Q: What does r²SCAN give for theta-Ni2Si (space group P63/mmc)?
A: The density is 7.56 g/cm³, the energy above competing phases is 50 meV/atom, the cohesive energy is 5.14 eV/atom and the states at Fermi level is 0.56 per eV per atom.
Experiment gives Ni2Si (P63/mmc) a density of 7.88 g/cm³ (θ, hexagonal, X-ray).

Task: estimate the r²SCAN+U result for Cs2MnPdCl6 (space group P4/mmm).
Answer: formation energy -1.64 eV per atom

Task: estimate the r²SCAN result for GaNbMoO7 (space group R3).
Answer: computed least direct gap 4.14 eV

Q: What does r²SCAN+U give for Li4MnFe3O8 (space group C2/m)?
A: The largest atomic moment is 3.98 μB, the magnetisation is 0.00 T and the lead of parallel spins over the best other order is -21 meV per magnetic atom.

Task: estimate the r²SCAN result for TaMnSb2 (space group P-3m1).
Answer: volume 21.8 Å³ per atom

Q: What does PBE give for Cs2SnF6 (space group Fm-3m)?
A: The magnetic moment is 0.00 μB per atom.

Q: What does r²SCAN give for B2O3-I?
A: The density is 2.53 g/cm³, the energy above competing phases is -1925 meV/atom and the cohesive energy is 6.72 eV/atom.
Experimentally, it has a density of 2.56 g/cm³ (B2O3-I (hexagonal)) and a cohesive energy of 6.4718 eV per atom (hexagonal, 0 K).

Q: What does r²SCAN give for CsGeCl3 (space group Cmc21)?
A: The electronic permittivity by r2SCAN is 2.78.

Task: estimate the PBE0 result for Fe2O(PO4) (space group C2/c).
Answer: computed least direct gap 1.71 eV and density 4.14 g/cm³
In experiments on Fe2O(PO4) (Pnma), the density is 4.18 g/cm³ (single crystal, direct density measurement).

Q: What does HSE06 give for CaCN2 (space group R-3m)?
A: The computed least direct gap is 5.64 eV.

Task: estimate the r²SCAN+U, with Eu²⁺ and U = 5 eV result for Eu2OsH6 (space group I4/mmm).
Answer: position of the lowest empty 4f level by r2SCAN+U 9.7 eV and position of the highest filled 4f level by r2SCAN+U -0.5 eV

Task: estimate the r²SCAN result for BaCr2H4O (space group I4mm).
Answer: density 4.04 g/cm³ and cohesive energy 3.25 eV/atom

Task: estimate the HSE06 result for β-TeI (space group C2/m).
Answer: computed band gap 1.33 eV
Experimentally, TeI (C2/m) has a band gap of 0.78 eV (β, single crystal, thermal gap from conductivity, electrical conductivity vs temperature).

Task: estimate the r²SCAN result for SrTiO3 (space group Ima2).
Answer: formation energy -3.45 eV per atom
In experiments on SrTiO3 (Pm-3m), the formation enthalpy is -1672.4 kJ/mol (298 K).

Q: What does rev-vdW-DF2 give for PdTaNbS6 (space group Cm)?
A: The density is 5.73 g/cm³, the energy above competing phases is 28 meV/atom and the states at Fermi level is 0.06 per eV per atom.

Task: estimate the r²SCAN+rVV10 result for UV2O6 (space group P-31m).
Answer: formation energy -3.05 eV per atom

Q: What does HSEsol give for KLiSnAs2 (space group I-4m2)?
A: The computed least direct gap is 0.76 eV and the density is 4.20 g/cm³.

Q: What does r²SCAN+U+rVV10 give for Cs2VCl5 (space group P4/mmm)?
A: The formation energy is -1.96 eV per atom.

Q: What does r²SCAN+rVV10 give for Al2SnTe4 (space group P4/nbm)?
A: The density is 5.19 g/cm³, the energy above competing phases is 34 meV/atom and the cohesive energy is 3.42 eV/atom.

Task: estimate the r²SCAN+U result for Na2UF8 (space group I4/mmm).
Answer: formation energy -3.29 eV per atom

Q: What does r²SCAN+D4 give for BiIrS3 (space group Pnma)?
A: The volume is 20.1 Å³ per atom.

Task: estimate the r²SCAN result for Co4RhH (space group I4/m).
Answer: magnetic moment 1.37 μB per atom

Task: estimate the PBE result for AgIrF7 (space group Imma).
Answer: largest atomic moment 0.94 μB, magnetisation 0.00 T, size of the spin polarisation at Fermi level 0.0 % and lead of parallel spins over the best other order -1 meV per magnetic atom

Q: What does HSE06 give for monoclinic perovskite BiMnO3 (space group C2/c)?
A: The computed least direct gap is 2.45 eV and the density is 8.28 g/cm³.
In experiments on it, the band gap is 0.9 eV (monoclinic distorted perovskite, powder, soft X-ray emission and absorption). In experiments on BiMnO3 (perovskite), the density is 8.43 g/cm³ (from unit-cell volume).